DFT results

| Formula | Symmetry | Case | Functional | Remark | Result | observed |
|---|---|---|---|---|---|---|
| Br1 Cl2 Cs1 Pb1 | Cmmm | Tl atom occupying a Pb lattice site, 1/6 substitution | HSE06 | - | calculated largest energy gap near the Fermi level 2.208 eV; calculated gap between the highest occupied and lowest unoccupied levels 0.000 eV | undoped Br1 Cl2 Cs1 Pb1 (alloy, Pnma): band gap = 2.88 eV |
| K1 Li1 Mg1 O2 | C2/m | neutral antisite Li on the K sublattice, supercell size: 30 atoms | r²SCAN | - | mean outward NN displacement Δr around the defect -0.046 Å; maximum host-atom displacement Δr_max 0.470 Å | - |
| W3ReSSe7 | P1 | V substituting for W (next to 2 S and 4 Se), 1 in 6 | rVV10 | doubtful: the cell's symmetry or starting geometry may have kept it from a lower structure | substitutional energy -0.7 eV | - |
| Al6 B1 Ga1 N8 | F-43m | neutral Li in an interstitial position, supercell size: 32 atoms | r²SCAN | doubtful | calculated largest energy gap near the Fermi level 2.402 eV | - |
| Ba1 O3 Zn2 | Immm | In atom occupying a Zn lattice site, doped with 25% indium | r²SCAN | - | lattice constant a 3.550 Å; b lattice parameter 4.381 Å; lattice constant c 11.00 Å; mean distance between the dopant and its 5 nearest neighbours 2.202 Å; lattice volume change on a per-atom basis 7.355 % | - |
| infinite-layer CaCuO2 | - | Sn atom occupying a Cu lattice site, doped with 12.5% tin | LDA | - | DOS near EF (about ±0.4 eV) 0.116 states/eV per atom | - |
| cesium hexachlororuthenate(110) surface | Fm-3m | 14.3 Å thick film | HISS | - | largest local magnetic moment (spin contribution) 1.648 μ_B | - |
| Co1 Ni3 Pd4 | P3m1 | - | r²SCAN | - | c13 125.0 GPa; c33 304.8 GPa; c44 46.89 GPa; largest local magnetic moment (spin contribution) 2.149 μ_B; Voigt-Reuss-Hill Poisson ratio ν_VRH 0.349; speed of sound (longitudinal, polycrystalline) 5.058 km/s | - |